Computed values

formula & space group & case & functional & remark & result & measured \\
\hline
BBrO3Sr2 & P321 & - & LAK & - & calculated E_g^dir 2.782 eV & - \\
FePt3 & I4/mmm & -0.75% isotropic strain within the (001) plane & r2SCAN+rVV10 & - & calculated energy band gap 0.0 eV & - \\
Pt4S6SeTe & P3m1 & - & LDA & doubtful: it includes the strain energy of another functional's geometry & E_form -0.5 eV atom⁻¹ & - \\
MnO6Sc2Ti & R3 & - & r2SCAN & - & unit cell dimension a 5.261 angstrom; unit-cell edge length c 14.14 angstrom; theoretical density 4.242 g/cm3; avg. NN distance r_NN 1.999 angstrom & - \\
CuSn & I4/mmm & - & r2SCAN & - & volume per atom 19 Å^3/atom & CuSn (P63/mmc): volume = 19.33 Å³/atom (diffraction) \\
AuCu2GaHf4 & R-3m & - & r2SCAN & doubtful: two programs disagree under PBEsol & unit-cell edge length c 22.78 angstrom & - \\
CGe6Si & P3m1 & -1.2% isotropic strain within the (0001) plane & N12 & - & volume per atom 19 Å^3/atom & - \\
SnH2Br2 & C2/c & - & GW (G0W0 from HSE06) & - & calculated energy band gap 6.0 eV & - \\
Ga3GeSc4 & Pmm2 & - & r2SCAN & - & unit cell dimension a 3.824 angstrom; cell parameter along the b axis 4.066 angstrom; unit-cell edge length c 10.15 angstrom; theoretical density 4.856 g/cm3; avg. NN distance r_NN 2.690 angstrom & - \\
HfPd4Pt2Zr & P4/mmm & - & AM05 & - & calculated energy band gap 0.0 eV & - \\
Ag3F7Hf & R3m & - & PBEsol & doubtful & direction-averaged hole mass m_h (harmonic mean) 8.572 m0 & - \\
Al3As2B3N4 & P3m1 & - & r2SCAN & - & theoretical density 3.969 g/cm3; avg. NN distance r_NN 1.816 angstrom; unit cell dimension a 2.913 angstrom; unit-cell edge length c 18.18 angstrom; average distance from the N site to its first coordination shell 1.755 angstrom & - \\
Ta3Co3Al2 & R32 & - & r2SCAN & - & volume per atom 14 Å^3/atom & - \\
Eu2H6Mn & P-3m1 & fixed Eu2MgH6 cell & TM & - & magnetic moment per atom 1.7 μ_B/atom & - \\
SrMg2PbGe & I4mm & - & PET-MAD-S 1.6 (machine-learned potential) & - & bulk modulus B_0 41 GPa & - \\
Al2Ir2Mg & Pmmn & - & rev-vdW-DF2 & doubtful: it includes the strain energy of another functional's geometry & E_form -0.5 eV atom⁻¹ & - \\
Fe2Ni3PtRe4 & P4mm & - & r2SCAN-L & - & calculated energy band gap 0.0 eV & - \\
Ni2Ru3 & R-3m & fixed Co3Ni2 cell & r2SCAN & - & magnetic moment per atom 0.2 μ_B/atom & - \\
In2P4SnZn & Pmm2 & - & HSE06 & - & theoretical density 4.588 g/cm3; avg. NN distance r_NN 2.468 angstrom & - \\
orthorhombic MgSiN2 & Pna21 & - & r2SCAN & - & effective mass of electrons 0.36 m0 & - \\
ZrSn2S4Se2 & C2/m & - & LDA & doubtful: it includes the strain energy of another functional's geometry & E_form -0.8 eV atom⁻¹ & - \\
AsTeU & P4/nmm & - & MACE-MPA-0 (machine-learned potential) & - & stiffness matrix element C44 44.15 GPa; VRH Poisson's ratio 0.279; longitudinal wave velocity of the polycrystalline aggregate 3.481 km s⁻¹; polycrystalline transverse sound velocity 1.929 km s⁻¹; θ_D from the mean sound velocity 218.7 K & - \\
CaLaPTe & R3m & - & HSE12 & - & calculated energy band gap 1.6 eV & - \\
C5TaTi4 & I4/m & under 15 GPa & HSE06 & - & calculated energy band gap 0.0 eV & - \\
HRbSeZn & R-3m & - & r2SCAN & - & E_form -0.7 eV atom⁻¹ & - \\
Ca2MoRuO6 & C2/m & - & mBEEF & - & volume per atom 11 Å^3/atom & - \\
Ni7W & I4/mmm & - & EAM (force field) & - & volume per atom 11 Å^3/atom & - \\
C8H12S4 & P-1 & at 4.5 GPa & rVV10 & doubtful: the cell isn't fully relaxed & effective mass of electrons 1.48 m0 & - \\
BaBi2CaZn & Cmc21 & - & optB88-vdW & doubtful: the gap is so narrow that the bands may be crossed or inverted & calculated E_g^dir 0.226 eV & - \\
Ag3Al3Ba2SrY3 & Imm2 & - & SevenNet-0 (machine-learned potential) & - & volume per atom 28 Å^3/atom & - \\
Li2MoF6 & P312 & -0.5% biaxial strain in the (0001) plane & OFR2 & - & volume per atom 11 Å^3/atom & unstrained Li2MoF6 (P42/mnm): volume = 11.21 Å³/atom (diffraction) \\
DyAgCu4 & F-43m & -2% biaxial strain in the (111) plane & PBEsol & - & calculated energy band gap 0.0 eV & - \\